crystal & symmetry & system & expt. & functional & remark & result \\
\hline
trigonal ScLi₂NaP₂ & P-3m1 & - & - & PBEsol & doubtful: the gap is so narrow that the bands may be inverted & hole mass (harmonic mean over directions) 0.315 m_e \\
trigonal ordered Mg₀.₂₅Hg₀.₅Zn₀.₂₅Te & P3m1 & +1.12% shear strain between [11-20] and [0001] & - & HSE06 & - & calculated band gap 0.86 eV \\
rock-salt AgCl & - & -1.6% uniaxial strain along [111] & unstrained AgCl (Fm-3m): static permittivity = 12.3 (at 2 MHz) & PBEsol & - & static dielectric constant 12.4 \\
tetragonal HfNiN₂ & I4₁/amd & - & - & r2SCAN & not the ground state; doubtful & formation energy -0.86 eV/atom \\
cubic ordered Al₀.₂₅Ga₀.₇₅Te & Pm-3m & - & - & PBEsol & - & density of states within about 0.4 eV of the Fermi level 0.379 states/eV per atom \\
trigonal ordered K₀.₅Na₀.₅AgSe & P-3m1 & - & - & PBEsol+D3 & - & volume 22.9 Å³/atom \\
tetragonal RuCrVTa & P4mm & - & - & r2SCAN & without LO-TO splitting & highest zone-center phonon frequency 343 cm-1 \\
tetragonal InAu₃Sb₂ & I4/mmm & - & - & PET-OMat-S (machine-learned potential) & - & formation energy -0.10 eV/atom \\
tetragonal AuLa₂CaBa & P4/mmm & - & - & mBEEF & - & density of states within about 0.2 eV of the Fermi level 1.222 states/eV per atom \\
orthorhombic ordered Mg₀.₄Cd₀.₄Zn₀.₂Se & Imm2 & - & - & HSE06 & - & lowest optical phonon at the zone centre (negative if imaginary) 40.80 cm⁻¹ \\
hexagonal TaB₂ & P6₃/mmc & - & TaB2 (P6/mmm): volume = 8.81 Å³/atom (diffraction) & HISS & - & volume 9.6 Å³/atom \\
orthorhombic Rh₅Sc & Cmmm & - & - & MACE-MPA-0 (machine-learned potential) & - & volume 14.8 Å³/atom \\
monoclinic MgAs₃P & Pc & - & - & HSE06 & - & density 4.138 g/cm³; mean distance to the nearest neighbour 2.398 Å; lattice constant a 5.332 Å; lattice constant b 5.373 Å; lattice constant c 7.928 Å; β of the conventional cell 98.33 ° \\
tetragonal Al₄Zn₃Sr & P4/mmm & - & - & PBEsol & - & density of states within about 0.2 eV of the Fermi level 0.319 states/eV per atom; shear modulus (Hill average) 41.58 GPa; Young's modulus (Hill average) 103.6 GPa; elastic constant C11 116.4 GPa; elastic constant C12 38.07 GPa; elastic constant C13 45.30 GPa \\
L12 Pd₃Co & - & - & - & HSE06 & - & calculated band gap 0.00 eV \\
L10 PdAu & - & - & - & r2SCAN & - & density of states within about 0.4 eV of the Fermi level 0.751 states/eV per atom; Drude plasma energy (mean over directions) 6.426 eV; Drude plasma energy (in the basal plane) 6.416 eV; Drude plasma energy (along c) 6.446 eV; resistivity times mean free path, ρλ (mean over directions) 9.217 10⁻¹⁶ Ω m²; resistivity times mean free path, ρλ (in the basal plane) 9.233 10⁻¹⁶ Ω m² \\
tetragonal Fr₂GeCl₄ & I4/mmm & - & - & PBEsol & - & lowest optical phonon at the zone centre (negative if imaginary) -67.27 cm⁻¹ \\
tetragonal FeSb₂ & I4/mcm & - & - & PBEsol+DMFT & - & largest lasting moment of a d shell in the paramagnet 1.248 μB; largest instantaneous moment of a d shell 2.059 μB; mass enhancement of the quasiparticles 2.408 \\
TaNb3B3C & Cm & - & - & HSE06 & - & density of states within about 0.4 eV of the Fermi level 0.253 states/eV per atom; highest zone-centre vibration of the computed cell 646.1 cm⁻¹ \\
Cs2RbAsF6 & Fm-3m & -0.8% uniaxial strain along [110] & - & HSE06 & without LO-TO splitting & highest zone-center phonon frequency 480 cm-1 \\
rhombohedral Sr₂CaBr₆ & R-3m & - & - & r2SCAN+rVV10 & - & lowest optical phonon at the zone centre (negative if imaginary) 18.21 cm⁻¹ \\
rhombohedral ordered SnGe₁.₅Si₀.₅N₄ & R3m & -0.75% uniaxial strain along [0001] & - & AM05 & - & calculated band gap 1.68 eV \\
MgHg3Se4 & P-43m & - & - & r2SCAN & - & density 6.798 g/cm³; mean distance to the nearest neighbour 2.617 Å; lattice constant a 6.128 Å; mean distance from Mg to its 4 nearest neighbours 2.581 Å; mean distance from Hg to its 4 nearest neighbours 2.679 Å \\
TaVIr2 & I-4m2 & - & - & r2SCAN & - & density of states within about 0.2 eV of the Fermi level 0.746 states/eV per atom; mean Fermi velocity 3.594 10⁵ m/s \\